Simulation summary

According to MACE-MPA-0 (machine-learned potential), InZr4Hf3 [Pmm2] has a bulk modulus of 98 GPa. At the SevenNet-0 (machine-learned potential) level, Zn3Zr [Pm-3m] shows a bulk modulus of 104 GPa. According to PET-OMat-S (machine-learned potential), AuIn2Sb3 [Cc] has a bulk modulus of 40 GPa. At the PBE level, aluminium shows a bulk modulus of 86 GPa. In the lab, Al (Fm-3m) shows a bulk modulus of 72.2 GPa (fcc, 298 K). At the PET-OMAD-S (machine-learned potential) level, ordered Sn0.25Ge0.375Si0.375 [P3m1] shows a bulk modulus of 63 GPa. According to PBEsol, fcc cobalt metal (remark: doubtful) has a bulk modulus of 253 GPa. As measured, it has a bulk modulus of 182 GPa (300 K). According to MACE-MPA-0 (machine-learned potential), Ga2InAlO6 [Cm] has a bulk modulus of 98 GPa. At the r2SCAN level, gold shows a bulk modulus of 154 GPa. In the lab, Au (Fm-3m) shows a bulk modulus of 167 GPa (fcc, commercial purity). At the PBEsol level, ScAlO3 [P3m1] shows a bulk modulus of 97 GPa. Experimentally, ScAlO3 (GdFeO3-type perovskite, Pnma) has a bulk modulus of 218 GPa (isothermal, from high-pressure compression). At the SevenNet-l3i5 (machine-learned potential) level, AlZnEuP2 [P2/m] (remark: doubtful: it relaxed to a cell whose proportions differ from the given one's by over 8%) shows a bulk modulus of 59 GPa. At the MACE-MPA-0+D3(BJ) (machine-learned potential) level, lithium fluoride shows a bulk modulus of 73 GPa. As measured, it has a bulk modulus of 64.3 GPa (B1 (rock salt), ultrasonic measurement). At the MACE-MPA-0 (machine-learned potential) level, ScIn3Cu4O8 [P2/m] shows a bulk modulus of 112 GPa. At the SevenNet-l3i5 (machine-learned potential) level, δ-niobium(III) nitride (constrained to the ZrN lattice) shows a bulk modulus of 217 GPa. Experiment gives unstrained NbN (Fm-3m) a bulk modulus of 292 GPa (single crystal, from measured single-crystal elastic constants). According to PET-OMAD-S (machine-learned potential), Zn2CdMgS4 [Pm] has a bulk modulus of 65 GPa. At the r2SCAN level, VHf3N4 [Pm-3m] (constrained to the Hf3TiN4 lattice) (remark: doubtful) shows a bulk modulus of 280 GPa. According to PBE, ordered Sc0.5Al0.5N [P4/mmm] has a bulk modulus of 212 GPa. At the MACE-MPA-0 (machine-learned potential) level, TaK2SbO6 [P4/mmm] shows a bulk modulus of 157 GPa. At the PBEsol level, Al3PSb2 [P3m1] shows a bulk modulus of 61 GPa. At the PBEsol level, ordered HgS0.5Se0.5 [P-4m2] (constrained to the Cd2SSe lattice) shows a bulk modulus of 67 GPa. At the PBEsol level, lutetium orthotantalate [Pmn21] shows a bulk modulus of 108 GPa. According to SevenNet-0+D3(BJ) (machine-learned potential), ordered GaSe0.625S0.375 [P3m1] has a bulk modulus of 27 GPa. According to revPBE+D3(BJ), Li3Pb [Fm-3m] has a bulk modulus of 31 GPa. At the SevenNet-l3i5 (machine-learned potential) level, lithium cesium tungstate [F-43m] shows a bulk modulus of 31 GPa. According to PBEsol, RuNiSi4 [R-3m] has a bulk modulus of 166 GPa. According to PBE, GaBaGeH [P3m1] (constrained to the SrGaGeH lattice) has a bulk modulus of 64 GPa. At the LDA level, ZrCoAs [F-43m] shows a bulk modulus of 179 GPa. At the PET-OMat-S (machine-learned potential) level, InBP2 [R3m] shows a bulk modulus of 80 GPa. At the LAK level, Al4PAs3 [Pmm2] shows a bulk modulus of 77 GPa. According to PBE, ordered Ge0.2Si0.8C [I-4m2] has a bulk modulus of 205 GPa. At the PET-OMat-S (machine-learned potential) level, Ni3Ti4P8 [P-4m2] shows a bulk modulus of 140 GPa. According to LDA, Al2Ga2P3Sb [Pm] has a bulk modulus of 79 GPa. According to MACE-MPA-0 (machine-learned potential), NiFe2Co3 [Pmm2] has a bulk modulus of 163 GPa.